{"compound": "In2NP", "space_group": "P3m1", "method": "DFT (PBE)", "lowest optical phonon at the zone centre (negative if imaginary) [cm⁻¹]": 59.73}
{"compound": "Ag5Cl4Br", "space_group": "C2/m", "method": "DFT (PBEsol)", "remark": "without LO-TO splitting", "highest zone-center phonon [cm⁻¹]": 188}
{"compound": "ZnCdSSe", "space_group": "Pm", "system": "-1% uniaxial strain along [010]", "method": "HSE06@PBE", "calculated band gap [eV]": 1.8, "expt.": "Cd0.5Zn0.5S0.5Se0.5 (wurtzite, P63mc): band gap 2.45 eV (film, 300 K, optical transmission)"}
{"compound": "Mo4InS8", "space_group": "F-43m", "method": "MACE-MPA-0 (machine-learned potential)", "remark": "without LO-TO splitting", "highest zone-center phonon [cm⁻¹]": 413}
{"compound": "PtAu", "space_group": "Pm-3m", "method": "PBE+rVV10L", "remark": "doubtful", "energy relative to the CuPt type structure [meV/atom]": 92.62}
{"compound": "BiSbSeTe2", "system": "sheet, +1.5% biaxial strain in its plane", "method": "DFT (PBE)", "calculated band gap [eV]": 0.6}
{"compound": "LiAg7", "space_group": "Fm-3m", "system": "+4.5% shear strain between [001] and [110]", "method": "PBE+rVV10L", "remark": "doubtful: the k-mesh, or the interpolation on it, may be too coarse", "density of states within about 0.2 eV of the Fermi level [states/eV per atom]": 0.291}
{"compound": "Cd2Zn2S3Se", "space_group": "P3m1", "method": "HSE06@PBE", "calculated band gap [eV]": 2.0}